1. MnFe [P4/mmm], (110) surface, thickness t = 3.4 Å: PBEsol (remark: doubtful) work function 4.77 eV
2. zinc metaphosphate (ZnP$_{2}$O$_{6}$) [C2/c]: PBE0@PBE computed smallest direct gap 7.473 eV
3. Li$_{2}$TaNbO$_{6}$ [R3]: HSE06@PBE computed band gap 5.54 eV
4. MgZnO2 [Pmc21]: PBE mean electronic relative permittivity 3.692
5. HfZrS4 [P2/m]: PBE+D3(BJ) lattice constant a 5.731 Å, lattice constant b 3.620 Å, lattice constant c 6.265 Å, density 5.085 g/cm³, mean distance to the nearest neighbour 2.543 Å, β of the conventional cell 90.03 °
6. cubic potassium antimonide, (110) surface, thickness t = 11.9 Å: PBE electron affinity 2.26 eV; vs experiment: K3Sb (cubic, Fm-3m): electron affinity 0.9 eV (p-type photocathode)
7. In4GaAlN6 [Cm], (010) surface, 10.2 Å film: PBEsol surface energy 1.59 J/m2
8. MnP-type chromium phosphide [Pnma]: SevenNet-0 (machine-learned potential) volume 12.2 Å³/atom; vs experiment: volume 12.47 Å³/atom (diffraction)
9. CoPdSi$_{2}$ [P2$_{1}$], (001) surface, thickness t = 9.2 Å: r²SCAN work function 4.81 eV
10. MnP-type palladium monogermanide, (001) surface, thickness t = 9.5 Å: LDA density of states within about 0.2 eV of the Fermi level 0.518 states/eV per atom
11. WMo$_{6}$ [C2/m], (001) surface, thickness t = 5.2 Å: RPBE work function 3.08 eV
12. RuVO$_{4}$ [Cmmm], (100) surface, thickness t = 13.0 Å: PBEsol surface energy 1.09 J/m2
13. Be3ZnO4 [Amm2], (110) surface, 6.4 Å film: PBEsol ionization energy 6.07 eV
14. K$_{2}$NiO$_{2}$ [I4/mmm]: r²SCAN net moment 0.40 μB/atom
15. GaAlAs$_{2}$ [Cm], (010) surface, thickness t = 8.0 Å: HSE06@PBE ionization energy 5.54 eV
16. L12 MgAg$_{3}$, (111) surface, thickness t = 7.1 Å: LDA work function 4.56 eV
17. PbF4 [I4/mmm], sheet, 3 layers: r²SCAN+D3(BJ) electron affinity 8.27 eV
18. rock-salt TlBr [Fm-3m], (001) surface, 13.5 Å film: PBE0@PBE computed band gap 4.18 eV; vs experiment: bulk TlBr (Pm-3m): band gap 2.68 eV
19. NbMo [Cmmm], (010) surface, thickness t = 18.2 Å: PET-OMAD-S (machine-learned potential) surface energy 2.56 J/m2
20. GeSiO4 [Pc], (010) surface, 15.3 Å film: PBE0@PBE computed smallest direct gap 4.216 eV
21. Li$_{8}$Na$_{4}$Hg$_{3}$Pb [Pm$\bar{3}$m]: r²SCAN volume 20.4 Å³/atom
22. RuCuAl$_{4}$ [R$\bar{3}$m], (11$\bar{2}$0) surface, thickness t = 4.1 Å: PBE work function 4.09 eV
23. CrCS [Pmn2$_{1}$]: MACE-MPA-0 (machine-learned potential) (remark: doubtful: it relaxed to a cell whose proportions differ from the given one's by over 8%) shear modulus (Hill average) 31.99 GPa, Young's modulus (Hill average) 83.27 GPa, Poisson's ratio (Hill average) 0.301, longitudinal speed of sound in a polycrystal 5.048 km/s, transverse speed of sound in a polycrystal 2.692 km/s, elastic Debye temperature 390.6 K
24. α-hafnium, (11$\bar{2}$0) surface, thickness t = 8.0 Å: PBE (remark: doubtful) density of states within about 0.2 eV of the Fermi level 0.793 states/eV per atom
25. La2ScTiO6 [I4/m]: HSE06 computed band gap 0.00 eV
26. Mo$_{4}$STe$_{7}$ [P3m1], neutral Te self-interstitial ($\mathrm{Te_{i}}$), 36-site supercell: r²SCAN net spin moment of the cell 0.099 μB, largest spin moment on one atom 0.061 μB
27. Al2SeS [R3m], neutral Se-on-S antisite, 28-atom cell: HSE06@PBE computed widest gap near the Fermi level 1.936 eV, computed gap between filled and empty levels 1.936 eV
28. VNbO$_{4}$ [Cmmm]: PBEsol+U computed band gap 0.00 eV
29. Sb$_{2}$Se$_{2}$Te [R3m], substitutional Br impurity at the Te site ($\mathrm{Br_{Te}}$), 1-in-7 doping, with +2% equibiaxial strain parallel to (0001): MACE-MPA-0+D3(BJ) (machine-learned potential) substitution energy -0.71 eV
30. breithauptite (NiSb) [P63/mmc], (11-20) surface, 7.8 Å film: r²SCAN mean distance to the nearest neighbour 2.513 Å, distance between the film's outermost nuclei 5.997 Å, shortest distance between two atoms 2.469 Å
31. LaIrSi3 [I4mm], neutral Si vacancy (5-fold site), 45-atom cell: optB86b-vdW density of states within about 0.4 eV of the Fermi level 0.333 states/eV per atom
32. YNbC$_{2}$ [R$\bar{3}$m], neutral vacancy on the C sublattice ($\mathrm{V_{C}}$), 28-atom simulation cell, with respect to the elemental phases: PBE defect formation energy 0.10 eV